{"compound": "Sc3CoC4", "space_group": "Immm", "method": "DFT-r2SCAN", "a-axis lattice constant [Å]": 3.441, "unit-cell parameter b [Å]": 4.322, "unit-cell parameter c [Å]": 11.94, "theoretical density [g cm⁻³]": 4.523, "mean distance to the closest neighbouring atom [Å]": 1.871, "shortest Sc–X distance (X in the first shell) [Å]": 2.365, "measured": "a = 3.395, b = 4.373, c = 11.993 Å (orthorhombic high-temperature phase, powder X-ray diffraction, on the paper's own axes)"}
{"compound": "ordered W0.5Mo0.5S2", "space_group": "P-6m2, No. 187", "system": "ε = +2% along [11-20], all other strain components zero", "method": "optB88-vdW", "harmonic mean of the directional hole effective masses [mₑ]": 0.699, "strain-induced change in total energy [meV/atom]": 4.929, "longitudinal stress in uniaxial tension (+) or compression (−) [GPa]": 4.167}
{"compound": "ordered FeSe0.5Te0.5", "space_group": "P-3m1, No. 164", "method": "DFT-PBE", "theoretical density [g cm⁻³]": 7.556, "mean distance to the closest neighbouring atom [Å]": 2.556, "a-axis lattice constant [Å]": 3.997, "unit-cell parameter c [Å]": 10.11, "average distance from the Fe site to the atoms in its nearest-neighbour shell [Å]": 2.603}
{"compound": "ordered FeS0.75Te0.25", "space_group": "P4mm, No. 99", "system": "+2% (001) biaxial strain", "method": "PBE+D3(BJ)", "remark": "doubtful", "DOS within ~0.2 eV of E_F [states/eV per atom]": 0.621, "strain-induced change in total energy [meV/atom]": 7.969, "average in-plane stress (σ_xx + σ_yy)/2 (tensile > 0) [GPa]": 3.844}
{"compound": "BiInAu3", "space_group": "P2/m, No. 10", "system": "-1% (001) biaxial strain", "method": "SevenNet-l3i5 (machine-learned potential)", "strain-induced change in total energy [meV/atom]": 0.381, "average in-plane stress (σ_xx + σ_yy)/2 (tensile > 0) [GPa]": -0.269}
{"compound": "Ni (nickel)", "system": "FM spin arrangement", "method": "DFT-PBE", "DOS within ~0.4 eV of E_F [states/eV per atom]": 1.554, "spin polarization near the Fermi level [%]": -67.88, "highest spin moment of any atom [Bohr magnetons]": 0.640, "measured": "Ni (Fm-3m): ordered moment 0.62 μB (for Ni, neutron scattering)"}
{"compound": "TiNbGeSi3", "space_group": "C2, No. 5", "method": "revPBE", "theoretical band-gap energy [eV]": 0.00}
{"compound": "AlCuRh", "space_group": "P3m1, No. 156", "method": "DFT-PBEsol", "ΔH_f [eV/atom]": -0.26}
{"compound": "3R-gallium selenide", "system": "+1.6% (0001) biaxial strain", "method": "vdW-DF", "strain-induced change in total energy [meV/atom]": 3.729, "average in-plane stress (σ_xx + σ_yy)/2 (tensile > 0) [GPa]": 1.234}
{"compound": "TiCrB3", "space_group": "Cmcm", "method": "DFT-PBEsol", "cell volume per atom [Å³ per atom]": 8.6}
{"compound": "ordered Mg0.75Cd0.25O", "space_group": "Pm-3m, No. 221", "method": "DFT-r2SCAN", "G_Hill [GPa]": 96.44, "Young's modulus (Voigt–Reuss–Hill average) [GPa]": 241.1, "elastic modulus C11 [GPa]": 269.9, "elastic modulus C12 [GPa]": 106.4, "elastic modulus C44 [GPa]": 107.7}
{"compound": "GeSi2O6", "space_group": "C222, No. 21", "method": "DFT-PBE", "remark": "doubtful: it includes the strain energy of another functional's geometry", "ΔH_f [eV/atom]": -2.38}
{"compound": "Ni3SO6", "space_group": "R3, No. 146", "system": "+1.5% (0001) biaxial strain", "method": "DFT-PBE", "remark": "not the ground state", "ε_⊥ (normal to the (0001) plane) [%]": -0.748}
{"compound": "SnTe (tin(II) telluride)", "space_group": "Fm-3m, No. 225", "system": "using the GeTe cell parameters", "method": "DFT-PBEsol", "remark": "doubtful", "DOS within ~0.2 eV of E_F [states/eV per atom]": 0.132}
{"compound": "Co2Ge", "space_group": "Pnma", "system": "+2% biaxial strain in the (010) plane, other dimensions held", "method": "DFT-PBEsol", "remark": "doubtful", "strain-induced change in total energy [meV/atom]": 11.86}
{"compound": "anti-Ruddlesden-Popper Ba4Sb2O", "space_group": "I4/mmm, No. 139", "system": "ε = +3% along [110], all other strain components zero", "method": "PBE+D3(BJ)", "strain-induced change in total energy [meV/atom]": 7.433, "longitudinal stress in uniaxial tension (+) or compression (−) [GPa]": 2.147}